## NiPtFeMn in Pmmm, no. 47, -0.75% biaxial strain in the (001) plane
PBEsol results
lattice constant a: 3.612 Å
lattice constant b: 3.634 Å
lattice constant c: 3.707 Å
density: 12.44 g/cm³
mean distance to the nearest neighbour: 2.562 Å
shortest distance from Pt to its first shell of neighbours: 2.562 Å

## C₆H₆Cl₆FeO₉Ru₂ in P1̄, no. 2
HSE06 results
calculated band gap: 3.22 eV

## MgLaCo2Sb2 in P-3m1
PBEsol results
density: 7.487 g/cm³
mean distance to the nearest neighbour: 2.658 Å
lattice constant a: 4.280 Å
lattice constant c: 7.333 Å
mean distance from the Co site to its 7 nearest neighbours: 2.595 Å

## tantalum(IV) oxide in I4₁/a, no. 88, +3% shear strain between [110] and [001]
HSE06 results
calculated band gap: 1.30 eV
experiment: TaO2 (P42/mnm): band gap 0.3 eV (film, spectroscopic ellipsometry)

## HgYCsSe₃ in Cmcm, no. 63, +1.5% uniaxial strain along [010]
evGW0@r²SCAN results
calculated smallest direct gap: 2.689 eV
experiment: unstrained HgYCsSe3 (Cmcm): band gap 2.54 eV (single crystal, (001) face, single-crystal optical absorption)

## BiAg₆AsO₈ in R3, no. 146
r2SCAN results
volume: 14.3 Å³/atom

## CaSrNI in R3̄m, no. 166
HSE06 results
volume: 24.8 Å³/atom

## Sr3Nb2TiO9 in P-3m1
PBEsol results
bulk modulus: 186 GPa

## ordered Hf₀.₂₅Ti₀.₇₅Se₂ in C2/m, no. 12, +1.5% biaxial strain in the (001) plane
PBEsol results
remark: doubtful: the average over energy may be far from the value at the Fermi level itself, and can even change the other way
density of states within about 0.4 eV of the Fermi level: 0.296 states/eV per atom

## CdZnFr₂As₂ in P6̄m2, no. 187, +1% biaxial strain in the (0001) plane
r2SCAN results
strain normal to the (0001) plane: -0.312 %

## VBaO₃ in Pm3̄m, no. 221
r2SCAN results
calculated band gap: 0.00 eV

## SiO2 in Fd-3m, +3% uniaxial strain along [111]
r2SCAN results
lattice constant a: 7.439 Å
density: 1.940 g/cm³
mean distance to the nearest neighbour: 1.609 Å
shortest distance from O to its first shell of neighbours: 1.606 Å
longest distance from O to its first shell of neighbours: 1.625 Å
mean transverse strain: -0.783 %
experiment: unstrained SiO2 (high cristobalite, Fd-3m): a = 7.12 Å (high-temperature form); unstrained SiO2 (β-cristobalite, Fd-3m): density 2.2 g/cm³

## Pb₃Ru₂La₃ in C2/m, no. 12
MS-B86bl results
calculated band gap: 0.00 eV

## tungsten hemiboride in I4/mcm, no. 140, -2.25% uniaxial strain along [001]
LDA (VWN) results
calculated band gap: 0.00 eV
experiment: unstrained W2B (I4/mcm): band gap 0 eV (a metal, no gap)

## AlSH in P6̄m2, no. 187
PET-OMAD-S (machine-learned potential) results
volume: 10.8 Å³/atom

## GaAlTi₆N₂ in Amm2, no. 38
SevenNet-0 (machine-learned potential) results
shear modulus (Hill average): 52.36 GPa
Young's modulus (Hill average): 138.7 GPa
Poisson's ratio (Hill average): 0.325
longitudinal speed of sound in a polycrystal: 6.441 km/s
transverse speed of sound in a polycrystal: 3.282 km/s
elastic Debye temperature: 453.5 K

## Ga₃InBAs₅ in R3m, no. 160, at 4 GPa
PET-OMAD-S (machine-learned potential) results
volume: 20.8 Å³/atom

## Fe₃Pt₄Co in I4/mmm, no. 139
v2-sregTM results
remark: not the ground state; doubtful: the cells may be in different spin or electronic states, so their differences needn't come from the stated change
magnetic moment: 1.27 μB/atom

## Mn4Fe2InGa in Pmmm
PBEsol results
formation energy: 0.14 eV/atom

## sulfuric anhydride in P4̄2₁c, no. 114, at 2 GPa
HSE06+D3(BJ) results
calculated band gap: 7.66 eV

## AlGaPd₂Cd₄ in P6̄m2, no. 187, -2.4% biaxial strain in the (0001) plane
r²SCAN-L results
volume: 18.3 Å³/atom

## ordered NiSi₀.₅Ge₀.₅ in Fm3̄m, no. 225
r2SCAN results
volume: 11.8 Å³/atom

## GaYN₂ in C2/m, no. 12, on the lattice of YInN2
HSE06@PBE results
calculated smallest direct gap: 1.585 eV

## C₁₆H₂Br₂F₁₀N₄ in P1̄, no. 2, at 6 GPa
r²SCAN+D4 results
volume: 9.9 Å³/atom
experiment: C16H2Br2F10N4 (P-1) at ambient pressure: volume 12.45 Å³/atom (100 K, diffraction)

## Ti5Pt4NiGe5 in R3m, at 1.5 GPa
PBEsol results
electron effective mass: 2.27 m_e

## Ga4SnSe8 in R3m
WC results
density of states within about 0.4 eV of the Fermi level: 0.310 states/eV per atom

## Al₂Cr₃NbC₂ in P3m1, no. 156
SevenNet-l3i5 (machine-learned potential) results
lowest optical phonon at the zone centre (negative if imaginary): 66.10 cm⁻¹

## RhTaBaO₆ in P312, no. 149
r2SCAN results
elastic constant C44: 29.99 GPa
largest spin moment on one atom: 1.097 μB
Poisson's ratio (Hill average): 0.342
longitudinal speed of sound in a polycrystal: 4.758 km/s
transverse speed of sound in a polycrystal: 2.331 km/s
elastic Debye temperature: 313.2 K

## Pt₄Ir₃ in Imm2, no. 44
r2SCAN results
volume: 14.8 Å³/atom

## Hg3AsI3 in Pm
PBEsol results
lowest optical phonon at the zone centre (negative if imaginary): 18.22 cm⁻¹

## CsCl-type ruthenium monoaluminide, +4.5% shear strain between [001] and [110]
HSE06 results
density of states within about 0.2 eV of the Fermi level: 0.627 states/eV per atom
mean Fermi velocity: 6.653 10⁵ m/s
energy relative to the unstrained cell: 12.11 meV/atom
shear stress: 6.337 GPa

## CoMnGe in I4mm, no. 107
r2SCAN results
remark: doubtful: it relaxed to a cell whose proportions differ from the given one's by over 8%
elastic constant C12: 107.6 GPa
elastic constant C13: 89.02 GPa
elastic constant C33: 158.0 GPa
elastic constant C44: 74.85 GPa
largest spin moment on one atom: 3.680 μB
orbital moment of the most magnetic element: 0.013 μB
experiment: CoMnGe (hexagonal Ni2In-type, P63/mmc): ordered moment 2.4 μB (for Mn, NMR)